PBEsol predicts that CdSnO$_3$ (R32) (+1.5% (0001) biaxial strain) has a calculated smallest direct gap of 0.607 eV. Experiment gives unstrained CdSnO3 (Pnma) a band gap of 3.0 eV (powder).
vdW-DF-C09 predicts that ordered WS$_{0.5}$Se$_{1.5}$ (P3m1) has a calculated band gap of 0.9 eV.
PET-OMat-S (machine-learned potential) gives CoNi$_2$Ge$_6$ (Immm) a volume of 15 Å³/atom.
GW (G₀W₀@PBE) gives MgTiO3 (P4mm) a calculated smallest direct gap of 5.065 eV. As measured, MgTiO3 (geikielite, R-3) has a band gap of 3.7 eV.
r²SCAN predicts that InGa$_5$N$_6$ (Cm) (+3% axial strain in the [001] direction) has a volume of 12 Å³/atom.
HSE06@PBE gives H2CdO2 (P-3m1) (-0.5% uniaxial strain along [0001]) a calculated band gap of 3.2 eV. Experimentally, H2CdO2 (P-3m1) has a band gap of 4.45 eV (nanostructure, 40 nm, optical absorption).
LDA gives rock-salt TaN a formation energy of -1.3 eV/atom. In experiments on TaN (phase not stated), the formation enthalpy is -58.2 kcal/mol, or -1.26 eV/atom (298 K).
MACE-MPA-0 (machine-learned potential) predicts that SnGeO4 (F-43m) has a lowest optical phonon at the zone centre (negative if imaginary) of -148.9 cm⁻¹.